crystal & space group & system & method & remark & result & experimental value \\
\hline
2H-WSe2 & P63/mmc & +2% biaxial strain in the (0001) plane & PBE+D3(BJ) & - & theoretical min. direct gap 1.333 eV & unstrained WSe2 (P63/mmc): smallest direct gap 1.62 eV (300 K, piezoreflectance) \\
Pb2ZrTiO6 & No. 99 & - & DFT-PBEsol & - & mh* (harmonic average over directions) 0.522 mₑ & - \\
Sr2ZrTiO6 & P4/mmm & P4/mmm order with 33% unlike pairs & DFT-PBEsol & - & average volume per atom 13 Å³/atom & - \\
NbN & No. 186 & - & LDA (VWN) & - & mean density of states in a window of roughly ±0.2 eV centred on EF 0.295 states/eV per atom; average band velocity magnitude at EF 3.303 10⁵ m/s & - \\
GeBi2Sb2S7 & P3m1 & - & DFT (LDA) & - & theoretical min. direct gap 0.360 eV & - \\
Bi2O2S & No. 166 & - & PBE+D3 & - & average volume per atom 20 Å³/atom & - \\
Sb2STe2 & R3m & at 1.5 GPa & PBE+D3 & - & lowest zone-center optical phonon frequency (negative if imaginary) 55.34 cm⁻¹ & - \\
WMoSe2Te2 & No. 187 & - & rev-vdW-DF2 & - & second-order elastic constant C13 12.34 GPa; second-order elastic constant C33 50.16 GPa; second-order elastic constant C44 19.27 GPa; Poisson's ratio (Voigt–Reuss–Hill average) 0.195 & - \\
CdHgSe2 & P3m1 & - & DFT-PBEsol & - & average volume per atom 29 Å³/atom & - \\
cubic CdS & No. 216 & - & WC & - & theoretical bandgap 0.9 eV & band gap 2.4 eV (sphalerite) \\
MoReTe4 & - & 2D slab, +2.4% uniaxial strain along a shortest lattice vector, other dimensions held & DFT-PBEsol & - & mean nearest-neighbor separation 2.680 Å; vertical distance between the top and bottom atoms 3.977 Å; shortest Mo nearest-neighbour distance 2.719 Å; maximum distance from Mo to its first-shell neighbors 2.981 Å & - \\
TiSiO4 & No. 216 & +1.5% biaxial strain in the (001) plane & DFT-PBE & - & average volume per atom 21 Å³/atom & - \\
Au2ZnSnTe4 & No. 121 & +1.12% shear strain between [110] and [001] & DFT-r2SCAN & - & theoretical bandgap 0.0 eV & - \\
AlB3Sb4 & No. 187 & - & PET-OMat-S+D3(BJ) (machine-learned potential) & doubtful: it relaxed to a cell whose proportions differ from the given one's by over 8% & E_f 1.0 eV atom⁻¹ & - \\
Pt2NBr & No. 115 & - & PET-OMAD-S (machine-learned potential) & - & second-order elastic constant C44 16.95 GPa; Poisson's ratio (Voigt–Reuss–Hill average) 0.398; polycrystalline longitudinal sound velocity 3.564 km s⁻¹; polycrystalline transverse sound velocity 1.469 km s⁻¹; θD from elastic constants 195.5 K & - \\
Ti2V2CN & No. 12 & +1% biaxial strain in the (001) plane & DFT-PBEsol & - & mean density of states in a window of roughly ±0.4 eV centred on EF 0.634 states/eV per atom; energy relative to the unstrained structure 3.330 meV per atom; mean in-plane stress σ∥ (positive = tensile) 4.668 GPa & - \\
Ta3Si5 & No. 47 & - & DFT-PBE & - & average volume per atom 16 Å³/atom & - \\
Fe3Ni & Fm-3m & - & CHGNet 0.3.0 (machine-learned potential) & - & average volume per atom 12 Å³/atom & - \\
AlB5N6 & No. 189 & - & PBE+D3(BJ) & - & CBM effective mass 1.01 mₑ & - \\
wurtzite AlSb & - & +1.5% biaxial strain in the (0001) plane & DFT-PBEsol & without LO-TO splitting & maximum zone-center phonon frequency (no LO-TO splitting) 314 cm⁻¹ & unstrained AlSb (F-43m): highest zone-centre phonon 319 cm⁻¹ (infrared reststrahlen reflectivity) \\
TeMoO6 & P4/mbm & at 10 GPa & DFT-PBEsol & doubtful & CBM effective mass 0.16 mₑ & - \\
SiC & No. 156 & - & PET-OMat-S (machine-learned potential) & - & average volume per atom 11 Å³/atom & SiC (R3m): volume 10.35 Å³/atom (diffraction) \\
Pb2TiSnO6 & No. 87 & - & DFT (LDA) & - & lowest zone-center optical phonon frequency (negative if imaginary) -74.81 cm⁻¹; ε∞ (isotropic average) 7.108; directionally averaged long-wavelength refractive index 2.666; Δn (ne − no) 0.011 & - \\
W2S3Te & No. 156 & - & rev-vdW-DF2 & - & mh* (harmonic average over directions) 0.873 mₑ & - \\